First-principles data

B2 FeCo by PBE → cell volume per atom 12 Å³ per atom [experiment: volume 11.66 Å³/atom (diffraction)]
tetragonal PbMgO2 [P4mm, no. 99] by LDA (remark: doubtful) → hole effective mass (harmonic mean over directions) 0.976 m0
orthorhombic ordered Ge0.5Si0.5O2 [Cmmm, no. 65], under biaxial strain of +0.75% in the (001) plane by PET-OMat-S (machine-learned potential) → cell volume per atom 9 Å³ per atom
monoclinic Sn4CuAu3 [C2/m, no. 12], under biaxial strain of +1% in the (001) plane by SevenNet-0 (machine-learned potential) → elastic strain energy 0.634 meV atom⁻¹, ⟨σ∥⟩ (tension positive) 0.455 GPa
trigonal ordered MoS1.25Se0.25Te0.5 [P3m1, no. 156], under biaxial strain of -4.5% in the (0001) plane by rev-vdW-DF2 → length of lattice vector a 3.126 angstrom, unit cell dimension c 26.23 angstrom, volumetric mass density 6.570 g/cm^3, mean nearest-neighbour distance 2.455 angstrom, shortest Mo–neighbor distance in the first coordination shell 2.383 angstrom, longest Mo–neighbour distance in the first coordination sphere 2.708 angstrom
trigonal ordered ZnS0.25Se0.25Te0.5 [P3m1, no. 156] by PBE → E_f -0.6 eV per atom
rhombohedral Si5C3Ge2 [R3m, no. 160] by GFN1-xTB (tight binding) (remark: doubtful: it relaxed to a cell whose proportions differ from the given one's by over 8%) → cell volume per atom 15 Å³ per atom
Ti5V2C2N5 [R3m] by PBE → length of lattice vector a 2.997 angstrom, unit cell dimension c 51.21 angstrom, volumetric mass density 5.445 g/cm^3, mean nearest-neighbour distance 2.104 angstrom, shortest N–neighbor distance in the first coordination shell 2.089 angstrom, longest N–neighbour distance in the first coordination sphere 2.157 angstrom
tetragonal ordered Sr0.5Ca0.5TiO3 [I-42m, no. 121], pressure: 4 GPa by PBEsol → cell volume per atom 11 Å³ per atom
MoW2S3Se3, atomically thin sheet by GLLB-SC → hole effective mass (harmonic mean over directions) 0.481 m0
monoclinic Ni4CoSi10 [C2/m, no. 12], (001)-plane biaxial strain: +1%, cell clamped out of plane by MACE-MPA-0 (machine-learned potential) → elastic strain energy 3.046 meV atom⁻¹, ⟨σ∥⟩ (tension positive) 3.533 GPa
LiNbO3-type TiNiO3 by SevenNet-l3i5 (machine-learned potential) → cell volume per atom 10 Å³ per atom [experiment: TiNiO3 (R-3): volume 10.11 Å³/atom (diffraction)]
trigonal ordered Ga0.5Al0.5P0.5Sb0.5 [P3m1, no. 156] by optB86b-vdW (remark: doubtful: the gap is so narrow that the bands may be inverted) → electron band mass 0.20 m0
trigonal ordered Cd0.5Zn0.5S0.75Se0.25 [P3m1, no. 156] by Stillinger-Weber (force field) → C44 33.11 GPa, νH 0.287, longitudinal wave speed cL in a polycrystal 5.047 km s⁻¹, S-wave velocity of the polycrystalline material 2.756 km s⁻¹, elastic Debye temperature θD 322.5 K
trigonal ordered SnS0.5Se1.5 [P3m1, no. 156] by PBE+D3(BJ) → cell volume per atom 24 Å³ per atom
rhombohedral MoZrN2 [R-3m, no. 166] by MACE-MPA-0 (machine-learned potential) → C44 125.5 GPa, νH 0.360, longitudinal wave speed cL in a polycrystal 6.339 km s⁻¹, S-wave velocity of the polycrystalline material 2.966 km s⁻¹, elastic Debye temperature θD 442.9 K